Within PBEsol, intermetallic Pb7Sn3 in C2/m, monoclinic (under biaxial strain of -1% in the (001) plane) is found to have a lattice parameter a of 17.24 Å, a b of 4.895 Å, a length of lattice vector c of 6.945 Å, a density of 10.43 g/cc, a mean NN distance of 3.364 Å and a shortest Pb–neighbor distance in the first coordination shell of 3.341 Å. Within r2SCAN, ordered AlAs0.5Sb0.5 in P3m1, trigonal (under biaxial strain of -0.5% in the (0001) plane) is found to have a lattice parameter a of 4.159 Å, a length of lattice vector c of 6.917 Å, a density of 4.017 g/cc, a mean NN distance of 2.517 Å, a shortest Al–neighbor distance in the first coordination shell of 2.471 Å and a longest Al–neighbour distance in the first coordination sphere of 2.672 Å. Within r2SCAN, Nb2CN in Cmc21, orthorhombic is found to have a lattice parameter a of 5.723 Å, a b of 6.003 Å, a length of lattice vector c of 5.206 Å, a density of 7.866 g/cc and a mean NN distance of 2.238 Å. Cd4HgSSe4 in R3m, rhombohedral was studied in HSE06, where its lattice parameter a equals 4.313 Å, its length of lattice vector c equals 52.82 Å, its density equals 5.844 g/cc, its mean NN distance equals 2.628 Å, its shortest Cd–neighbor distance in the first coordination shell equals 2.554 Å and its longest Cd–neighbour distance in the first coordination sphere equals 2.664 Å. When Ni3Sn (P63/mmc) is measured, a = 5.293, c = 4.249 Å (LT, Mg3Cd type, powder, X-ray diffraction). intermetallic Ni3Sn in P63/mmc, hexagonal was studied in r2SCAN, where its lattice parameter a equals 5.245 Å, its length of lattice vector c equals 4.208 Å, its density equals 9.765 g/cc, its mean NN distance equals 2.538 Å, its shortest Sn–neighbor distance in the first coordination shell equals 2.623 Å and its longest Sn–neighbour distance in the first coordination sphere equals 2.631 Å. Ti3Mn2Fe in P4/mmm was studied in PBEsol, where its lattice parameter a equals 2.933 Å, its length of lattice vector c equals 8.811 Å, its density equals 6.775 g/cc, its mean NN distance equals 2.540 Å and its Fe–neighbour distance averaged over the 8 closest atoms equals 2.539 Å. In experiments on Nb3Rh (Pm-3n), a = 5.115 Å (A15). Within r2SCAN, Nb3Rh in Pm-3n is found to have a lattice parameter a of 5.148 Å, a density of 9.291 g/cc, a mean NN distance of 2.650 Å, a shortest Rh–neighbor distance in the first coordination shell of 2.878 Å and a longest Rh–neighbour distance in the first coordination sphere of 2.878 Å. Within r2SCAN, the strontium tantalum niobium oxide Sr2TaNbO7 in Cm, monoclinic (under biaxial strain of -3% in the (001) plane) is found to have a lattice parameter a of 6.690 Å, a b of 10.00 Å, a length of lattice vector c of 5.863 Å, a density of 4.843 g/cc, a mean NN distance of 1.960 Å and a shortest Sr–neighbor distance in the first coordination shell of 2.397 Å. Within r2SCAN, intermetallic CoNiCuAl3 in P3m1, trigonal (under biaxial strain of +0.8% in the (11-20) plane) is found to have a lattice parameter a of 4.080 Å, a length of lattice vector c of 5.058 Å, a density of 6.007 g/cc, a mean NN distance of 2.466 Å, a shortest Co–neighbor distance in the first coordination shell of 2.482 Å and a longest Co–neighbour distance in the first coordination sphere of 2.885 Å. GaAl4N2As3 in R3m, rhombohedral was studied in r2SCAN, where its lattice parameter a equals 3.647 Å, its length of lattice vector c equals 45.50 Å, its density equals 4.090 g/cc, its mean NN distance equals 2.152 Å, its shortest N–neighbor distance in the first coordination shell equals 1.873 Å and its longest N–neighbour distance in the first coordination sphere equals 2.162 Å. When unstrained CsErS2 (R-3m) is measured, a = 4.039, c = 24.017 Å. Within PBEsol, the cesium erbium sulfide CsErS2 in R-3m, rhombohedral (under biaxial strain of -1.2% in the (0001) plane) is found to have a lattice parameter a of 3.990 Å, a length of lattice vector c of 23.70 Å, a density of 5.552 g/cc, a mean NN distance of 2.888 Å, a shortest Cs–neighbor distance in the first coordination shell of 3.413 Å and a longest Cs–neighbour distance in the first coordination sphere of 3.413 Å. When NO2 (solid, Im-3) at ambient pressure is measured, the density is 1.979 g/cm³ (78 K). When NO2 (P21/c) is measured, a = 5.917, b = 4.758 Å (diffraction, on the paper's own axes). monoclinic NO2 in P21/c, monoclinic (P = 2 GPa) was studied in r2SCAN+D3(BJ), where its lattice parameter a equals 5.673 Å, its b equals 4.423 Å, its length of lattice vector c equals 6.181 Å, its density equals 2.261 g/cc, its mean NN distance equals 1.184 Å and its shortest N–neighbor distance in the first coordination shell equals 1.183 Å. Within r2SCAN+D3(BJ), ZnSiN2 in R3m, rhombohedral (P = 15 GPa) is found to have a lattice parameter a of 2.976 Å, a length of lattice vector c of 15.19 Å, a density of 5.197 g/cc, a mean NN distance of 1.741 Å, a shortest N–neighbor distance in the first coordination shell of 1.620 Å and a longest N–neighbour distance in the first coordination sphere of 2.015 Å. GeSb2STe3 in R3m, rhombohedral was studied in r2SCAN+rVV10, where its lattice parameter a equals 4.151 Å, its length of lattice vector c equals 41.05 Å, its density equals 5.944 g/cc and its mean NN distance equals 2.895 Å. AlInGa2N2As2 in Pm, monoclinic was studied in r2SCAN, where its lattice parameter a equals 5.912 Å, its b equals 3.666 Å, its length of lattice vector c equals 6.381 Å, its density equals 5.513 g/cc, its mean NN distance equals 2.109 Å and its lattice angle β of the conventional cell equals 91.22 °. the lanthanum palladium germanide La2Pd2Ge in Immm, orthorhombic was studied in r2SCAN, where its lattice parameter a equals 4.634 Å, its b equals 5.754 Å, its length of lattice vector c equals 8.528 Å, its density equals 8.227 g/cc and its mean NN distance equals 2.833 Å.